Si6C5Ge in Cm, -0.8% uniaxial strain along [001] by CHGNet 0.3.0 (machine-learned potential) -> average volume per atom 11.8 Å^3/atom
Co₂CuAl₃ in C2/m, no. 12 by EAM (force field) (remark: doubtful: it relaxed to a cell whose proportions differ from the given one's by over 8%) -> bulk modulus B 92 GPa
Cd₃Sb₂ in Pn-3m, no. 224 by PET-OMAD-S (machine-learned potential) -> E_f 0.15 eV atom⁻¹ [experiment: Cd3Sb2 (phase not stated): formation enthalpy -4 kcal/mol]
InN in F-43m, no. 216, +1% (111) biaxial strain by GFN1-xTB (tight binding) -> frequency of the lowest Γ-point optical mode (negative values denote imaginary frequencies) 418.2 cm-1
Sc₂Ge₂Te₅ in P-3m1, no. 164 by hybrid DFT (HSE06) -> calculated lowest direct band-gap energy E_dir 1.151 eV
SnPbSSe in Pmc2₁, no. 26 by DFT (LDA) -> highest Gamma-point phonon wavenumber of the calculated cell 272.7 cm-1
HfTiO4 in R-3m by DFT-PBE -> average volume per atom 10.2 Å^3/atom
PtCoO2 in R-3m, at 4.5 GPa by DFT-PBEsol (remark: doubtful) -> DOS near EF (about ±0.2 eV) 0.185 states/eV per atom, unscreened plasma frequency along c 0.211 eV, bulk resistivity × MFP, c direction 6645 10⁻¹⁶ Ω m²
MgGeO₂ in P4mm, no. 99 by rev-vdW-DF2 -> effective mass of electrons 0.60 mₑ
ScTaC2 in R-3m by DFT-PBEsol -> lattice constant a 3.170 Å, c-axis lattice parameter 15.77 Å, D_calc 9.075 g/cm^3, average nearest-neighbour interatomic distance 2.232 Å
LaCu₅ in P6/mmm, no. 191, at the lattice parameters of LaCo₅ by DFT-PBEsol -> DOS near EF (about ±0.2 eV) 0.630 states/eV per atom
Co₂CS in Pmn2₁, no. 31 by DFT-PBE -> DOS near EF (about ±0.2 eV) 0.762 states/eV per atom
matlockite-type CaFI in P4/nmm, no. 129 by DFT-PBEsol -> polycrystalline shear modulus in the Voigt-Reuss-Hill approximation 15.04 GPa, E_Hill 36.44 GPa, elastic constant C11 79.59 GPa, elastic constant C12 12.15 GPa, elastic constant C13 9.27 GPa
3R-MoS₂, -1.5% (0001) biaxial strain by SevenNet-l3i5+D3(BJ) (machine-learned potential) -> frequency of the lowest Γ-point optical mode (negative values denote imaginary frequencies) 249.6 cm-1
ordered Sn₀.₂₅Ge₀.₂₅Si₀.₅O₂ in Imm2, no. 44 by WC (remark: doubtful: it includes the strain energy of another functional's geometry) -> E_f -2.14 eV atom⁻¹
ZnSn in I-4m2, no. 119 by PET-MAD-S 1.6 (machine-learned potential) -> average volume per atom 22.0 Å^3/atom
ordered GeS₀.₂₅Se₀.₇₅ in Pmm2, no. 25 by rev-vdW-DF2 -> distance from Ge to its farthest first-shell neighbor 2.828 Å
Cs₂Cu₂TiSe₄ in P4₂/mcm, no. 132, -3% (001) biaxial strain by PET-MAD-S 1.6 (machine-learned potential) -> average volume per atom 26.6 Å^3/atom [experiment: unstrained Cs2Cu2TiSe4 (P42/mcm): volume 27.08 Å³/atom (153 K, diffraction)]
Ta2CrN3 in P-62m, at 6 GPa by DFT-PBEsol -> net magnetic moment μ 0.24 μB/atom
MnZn in Pm-3m by MS2 -> E_f 0.01 eV atom⁻¹
ordered GeSe₀.₇₅Te₀.₂₅ in Pm, no. 6, (001) plane strained biaxially by -3.6%, remaining dimensions unchanged by rev-vdW-DF2 -> E_strained − E_unstrained 21.97 meV per atom, mean in-plane stress (negative in compression) -4.215 GPa
Hf4CN3 in Pmmm, +1.2% uniaxial strain along [001] by SevenNet-l3i5 (machine-learned potential) -> E_strained − E_unstrained 1.641 meV per atom, axial stress under uniaxial loading (tensile positive) 3.679 GPa
ZrS2, sheet, -1.5% uniaxial strain along a shortest lattice vector by DFT-PBE -> frequency of the lowest Γ-point optical mode (negative values denote imaginary frequencies) 144.1 cm-1
WTiO₄ in Cmmm, no. 65 by DFT-PBEsol -> lattice constant a 6.630 Å, b lattice parameter 6.857 Å, c-axis lattice parameter 2.839 Å, D_calc 7.610 g/cm^3, average nearest-neighbour interatomic distance 1.970 Å, minimum first-shell distance around W 1.953 Å
AlWCo₄ in F-43m, no. 216 by WC -> net magnetic moment μ 0.00 μB/atom
InPd₆Au in P4/mmm, no. 123 by DFT-PBEsol -> average volume per atom 15.4 Å^3/atom
ordered Sn₀.₁₂₅Si₀.₈₇₅ in Pm, no. 6, +1.5% (100) biaxial strain by DFT-PBE (remark: without LO-TO splitting) -> highest phonon wavenumber at q = 0 (without LO–TO splitting) 477 cm-1
Mg3SeTe2 in I-4m2 by DFT-PBEsol (remark: without LO-TO splitting) -> highest phonon wavenumber at q = 0 (without LO–TO splitting) 294 cm-1
mitrofanovite Pt3Te4 in R-3m by r²SCAN+rVV10 -> DOS near EF (about ±0.2 eV) 0.314 states/eV per atom
Ba₂SrTi₃O₉ in Pm, no. 6, -2.4% (001) biaxial strain by DFT-PBEsol -> directional harmonic mean hole mass ⟨1/mh*⟩⁻¹ 1.229 mₑ, E_strained − E_unstrained 11.79 meV per atom, mean in-plane stress (negative in compression) -6.723 GPa
matlockite-type BaFI, uniaxially strained by -0.75% along [110] by DFT-PBEsol -> E_strained − E_unstrained 0.266 meV per atom, axial stress under uniaxial loading (tensile positive) -0.371 GPa
ordered Cd₀.₅Zn₀.₅SnO₃ in R3, no. 146, R3 atomic arrangement with 54% mixed pairs by HSE06@PBE -> calculated E_gap 2.23 eV